| compound | space group | expt. | functional | remark | Mn spin moment [μ_B] |
|---|---|---|---|---|---|
| Mn2Al3Si3O11(OH)3 | P21/m | - | BEEF-vdW | - | 4.25 |
| α-MnSO4 | - | ordered moment = 4.8 μB (orthorhombic, for Mn, 4.2 K) | HSE06+D3 | D3 may have made this false | 4.24 |
| rutile MnF2 | P42/mnm, no. 136 | ordered moment = 5.12 μB (for Mn, neutron powder diffraction) | LDA | - | 4.01 |
| CuMnO2 | C2/m, no. 12 | ordered moment = 3.03 μB (for Mn, 4 K, neutron powder diffraction) | rev-vdW-DF2 | - | 3.09 |
| TbMnO3 | Pnma | ordered moment = 3.95 μB (for Mn, the largest moment in an elliptical cycloid, at 12 K, by neutron diffraction, on a powder) | r²SCAN0 | 4f moments left out | 3.32 |
| Mn2O3 | Pbca, no. 61 | ordered moment = 3.5 μB (for Mn, 2 K, neutron powder diffraction) | SCAN | - | 3.25 |
| Mn3Ta2O8 | I41/a, no. 88 | - | revTPSS | - | 4.11 |
| La4Cu6MnS10 | P-1, no. 2 | - | MS2 | - | 4.28 |